Simulation summary

Zr6GaC4 (space group Cmcm)
functional: r²SCAN
net magnetization: 0.03 Bohr magnetons per atom

K2LiMnAs2 (space group Ibam, #72)
functional: r2SCAN+rVV10
net magnetization: 0.67 Bohr magnetons per atom

BaSr3Ni (space group Pm-3m)
functional: r²SCAN
net magnetization: 0.07 Bohr magnetons per atom

Y2MgVO6 (space group R-3, #148)
functional: r2SCAN+U
net magnetization: 0.10 Bohr magnetons per atom

CrCoGe (space group P63/mmc)
functional: r²SCAN
net magnetization: 0.00 Bohr magnetons per atom

C30H22Co2N4O10 (space group P-1, #2)
functional: r2SCAN+rVV10
net magnetization: 0.04 Bohr magnetons per atom

Ti6MnP2 (space group P-62m)
functional: r²SCAN
net magnetization: 0.36 Bohr magnetons per atom

CoGaAsO (space group P4/nmm, #129)
functional: r²SCAN
net magnetization: 0.00 Bohr magnetons per atom

HgIr(PO4)2 (space group C2/m)
functional: r²SCAN
net magnetization: 0.08 Bohr magnetons per atom

Fr2NpO3 (space group Cmc21, #36)
functional: r2SCAN+U
net magnetization: 0.50 Bohr magnetons per atom

EuGa4 (space group I4/mmm, #139)
functional: r²SCAN
net magnetization: 1.39 Bohr magnetons per atom
observed: saturation moment per atom 1.38 μB (single crystal, in a saturating field, saturation magnetization)

Sc2Ru3Ga (space group R-3m, #166)
functional: r²SCAN
net magnetization: 0.32 Bohr magnetons per atom

Sr2CrO3Cl (space group P4/nmm)
functional: r2SCAN+U
net magnetization: 0.00 Bohr magnetons per atom

Y6CoBr10 (space group P-1)
functional: r2SCAN+rVV10
net magnetization: 0.00 Bohr magnetons per atom

ζ-MnZn13
functional: r²SCAN
net magnetization: 0.00 Bohr magnetons per atom

V8CrAl2 (space group C2/m)
functional: r²SCAN
net magnetization: 0.00 Bohr magnetons per atom

Co3Se4O10Cl2 (space group C2/m, #12)
functional: r2SCAN+U
net magnetization: 0.16 Bohr magnetons per atom

K2PuF7 (space group C2/c, #15)
functional: r2SCAN+U
net magnetization: 0.30 Bohr magnetons per atom

NaMn2Mo2O10H3 (space group C2/m, #12)
functional: r2SCAN+U
net magnetization: 0.00 Bohr magnetons per atom

Fe5Sn7 (space group I4mm, #107)
functional: r²SCAN
net magnetization: 0.00 Bohr magnetons per atom

Yb5Ge3 (space group P63/mcm, #193)
functional: r²SCAN
net magnetization: 0.17 Bohr magnetons per atom

RbCaPuBr6 (space group P-31c, #163)
functional: r2SCAN+U
net magnetization: 0.56 Bohr magnetons per atom

Mg14TiVO16 (space group Pmmm, #47)
functional: r2SCAN+U
net magnetization: 0.00 Bohr magnetons per atom

Tl3NpPu2Te6 (space group C2/m)
functional: r2SCAN+rVV10
net magnetization: 0.00 Bohr magnetons per atom